Calculated properties

Compound  Space group  Case  experiment  Theory  Remark  Result
ordered Ge0.625Si0.375  P3m1, No. 156  (0001) biaxial strain, ε = +1%  -  PBE  doubtful: the gap is so narrow that the bands may be inverted  orientationally averaged effective hole mass (harmonic average) 0.087 mₑ
Ga3AlSbAs3  Pm, No. 6  -  -  PBEsol  doubtful: the gap is so narrow that the bands may be inverted  orientationally averaged effective hole mass (harmonic average) 0.068 mₑ
SnSi3O8  P2/m  -0.8% biaxial strain in the (001) plane  -  PBE  -  orientationally averaged effective hole mass (harmonic average) 1.418 mₑ
In5Sc3N8  P-4  -  -  PBEsol  doubtful  orientationally averaged effective hole mass (harmonic average) 2.671 mₑ
In8GeSiO16  P-1, No. 2  at 4 GPa  -  TPSS  doubtful  orientationally averaged effective hole mass (harmonic average) 5.106 mₑ
Al3PAs2  Imm2  -  -  WC  -  orientationally averaged effective hole mass (harmonic average) 0.270 mₑ
Sn2Ge2SeTe3  Cm, No. 8  ε_[001] = -1.5%, uniaxial  -  GLLB-SC  -  orientationally averaged effective hole mass (harmonic average) 0.252 mₑ
ordered W0.25Mo0.75Te2  Imm2, No. 44  -  -  rev-vdW-DF2  doubtful  orientationally averaged effective hole mass (harmonic average) 1.506 mₑ
Pb2TiHfO6  Amm2, No. 38  -  -  PBEsol  -  orientationally averaged effective hole mass (harmonic average) 0.531 mₑ
Y6ScGaN8  P2/m, No. 10  (001) biaxial strain, ε = +1.2%  -  PBEsol  doubtful: the gap is so narrow that the bands may be inverted  orientationally averaged effective hole mass (harmonic average) 0.371 mₑ
cristobalite-like GeSe2  I-42d, No. 122  -  -  LDA  -  orientationally averaged effective hole mass (harmonic average) 0.382 mₑ
Mg2HfGeO6  R3, No. 146  -  -  LDA  doubtful  orientationally averaged effective hole mass (harmonic average) 1.647 mₑ
Ge2InSbTe5  Cm, No. 8  -  -  TASK  -  orientationally averaged effective hole mass (harmonic average) 0.291 mₑ
NaTlF4  R-3m, No. 166  -  -  LDA  doubtful  orientationally averaged effective hole mass (harmonic average) 2.818 mₑ
AgCrS2  R-3m, No. 166  same cell size and shape as AuCrS2  unstrained AgCrS2 (R3m): ordered moment 2.66 μB (for Cr, 1.5 K, neutron powder diffraction)  PBEsol  -  orientationally averaged effective hole mass (harmonic average) 2.297 mₑ; maximum atom-resolved spin moment 2.774 Bohr magnetons
LaYAl2O6  I-42m, No. 121  -  -  rSCAN  doubtful  orientationally averaged effective hole mass (harmonic average) 1.138 mₑ
ordered Hf0.5Ti0.5I4  P2, No. 3  -  -  PBE  -  orientationally averaged effective hole mass (harmonic average) 0.578 mₑ
Si3N2O3  Cmc21  -  -  PBEsol  doubtful  orientationally averaged effective hole mass (harmonic average) 1.543 mₑ
Mg2Cd4S3Se3  P3m1, No. 156  at 4 GPa  -  PBEsol  -  orientationally averaged effective hole mass (harmonic average) 0.383 mₑ
W2SSeTe2  P3m1, No. 156  (0001) biaxial strain, ε = -3%  -  LDA  -  orientationally averaged effective hole mass (harmonic average) 1.433 mₑ; E_strain 28.13 meV per atom; average in-plane stress (tensile positive) -7.492 GPa
ordered Ga0.25Sc0.75N  P-43m, No. 215  -  -  PBEsol  -  orientationally averaged effective hole mass (harmonic average) 2.336 mₑ
In2PBr  P-6m2  -  -  LDA  -  orientationally averaged effective hole mass (harmonic average) 0.983 mₑ
InGaS3  C2/m, No. 12  (001) in-plane biaxial strain of +1%, no out-of-plane cell relaxation  -  r2SCAN  doubtful  orientationally averaged effective hole mass (harmonic average) 1.028 mₑ
Rb2Ni3S4  Fmmm, No. 69  ε_[010] = -2.25%, uniaxial  -  LAK  doubtful  orientationally averaged effective hole mass (harmonic average) 1.840 mₑ